Simulation summary

ZrSnTe4, sheet, -0.8% biaxial strain in its plane | r2SCAN+D3(BJ) | electron work function: 5.39 eV
cubic LaAlO₃, +1.5% [110] uniaxial strain | GGA-PBE | effective mass of electrons: 0.57 m₀
In₂Ga₃As₅ in R3m, rhombohedral, (0001) plane strained biaxially by -1% | GGA-PBE | a-axis length: 4.151 Å | c-axis lattice parameter: 51.69 Å | density ρ: 5.253 g cm⁻³ | average distance from each atom to its closest neighbor: 2.528 Å | minimum first-shell distance around In: 2.604 Å | longest In–X distance (X = first-shell neighbor): 2.672 Å
Si3C in P-4m2 | r2SCAN+rVV10 | atomic volume: 14.6 Å^3/atom
CrFe₂BAs in Cmcm, orthorhombic | GGA-PBE | calculated gap between occupied and unoccupied bands at the sampled k-points (may overestimate the band gap, reported as 0 below 0.1 eV): 0.00 eV
ZrSiO₄ in P4̄2₁m, tetragonal | LDA | calculated bandgap: 2.46 eV; vs experiment: ZrSiO4 (body-centred tetragonal, I41/amd): band gap = 6.5 eV (approximate experimental value)
ZrS in P4/nmm, -2.25% biaxial strain in the (001) plane | revPBE | average DOS within approximately ±0.2 eV of the Fermi level: 0.728 states/eV per atom | direction-averaged in-plane stress σip (positive for tension): -4.553 GPa
NbP in Fm3̄m, cubic | WC (remark: doubtful: it includes the strain energy of another functional's geometry) | ΔE (vs. I41md phase): 405.9 meV per atom
TlAg₃Se₂ in C2/m, monoclinic, (001) plane strained biaxially by -1.6% | HSE06@PBE | calculated bandgap: 0.96 eV
ZnSiO3 in C2/m, +3% uniaxial strain along [010] | GGA-PBE | a-axis length: 12.12 Å | b-axis lattice constant: 2.937 Å | c-axis lattice parameter: 5.834 Å | density ρ: 4.706 g cm⁻³ | average distance from each atom to its closest neighbor: 1.772 Å | minimum first-shell distance around Si: 1.663 Å; vs experiment: unstrained ZnSiO3 (ilmenite, R-3): density = 5.253 g/cm³ (X-ray density, powder X-ray diffraction)
Ta₃W₂Ru₅ in P2/m, monoclinic | GGA-PBE | a-axis length: 6.964 Å | b-axis lattice constant: 2.999 Å | c-axis lattice parameter: 7.546 Å | density ρ: 15.06 g cm⁻³ | average distance from each atom to its closest neighbor: 2.639 Å | angle between the a and c axes of the conventional cell: 97.87 degrees
willemite-II Si3N4 in I-43d | RPBE (remark: doubtful) | effective mass of electrons: 0.83 m₀; vs experiment: Si3N4 (amorphous): electron mass = 0.5 m_e (film, approximate value)
Hf₂ZrS₃Se₃ in P3m1, trigonal | PBE+D3(BJ) | heat of formation: -1.51 eV/atom
B32 NaTl | GGA-PBE | a-axis length: 7.687 Å | density ρ: 6.649 g cm⁻³ | average distance from each atom to its closest neighbor: 3.329 Å | minimum first-shell distance around Tl: 3.329 Å | longest Tl–X distance (X = first-shell neighbor): 3.329 Å; vs experiment: a = 7.488 Å (NaTl type (B32))
W2SeTe3 in P3m1, +3.6% biaxial strain in the (0001) plane | rVV10 | lowest ω_opt(Γ) (< 0 if imaginary): 20.06 cm^-1
HfZr₂CN₂ in P3m1, trigonal, pressure: 6 GPa | PET-OMat-S (machine-learned potential) | atomic volume: 12.0 Å^3/atom
Ba₂LaSbO₆ in R3̄, rhombohedral, under biaxial strain of +2% in the (0001) plane, other dimensions fixed | PET-OMat-S (machine-learned potential) | lowest ω_opt(Γ) (< 0 if imaginary): 53.90 cm^-1
NbSi₇C₈ in P3m1, trigonal, (0001) plane strained biaxially by -1.5% | GFN1-xTB (tight binding) | average DOS within approximately ±0.4 eV of the Fermi level: 0.191 states/eV per atom
InBr in Cmcm | GW (G0W0 from PBE) | calculated lowest direct bandgap: 2.219 eV; vs experiment: smallest direct gap = 2.33 eV (2 K, polarised reflection)
Cd₃S₂Se in C2/m, monoclinic | GGA-PBEsol | minimum first-shell distance around Se: 2.677 Å | longest Se–X distance (X = first-shell neighbor): 2.894 Å
GdPt9Cd2 in P4/mbm | PBE+U | a-axis length: 9.039 Å | c-axis lattice parameter: 5.328 Å
Cd₃Ga₂SnO₈ in Cm, monoclinic, under biaxial strain of +2% in the (100) plane, other dimensions fixed | GGA-PBE (remark: doubtful) | direction-averaged hole mass mh (harmonic mean): 6.364 m₀
NbCrP in Pnma, orthorhombic | SevenNet-l3i5 (machine-learned potential) | atomic volume: 13.7 Å^3/atom
GaAl₂P₃ in I4̄m2, tetragonal | r²SCAN | calculated bandgap: 1.91 eV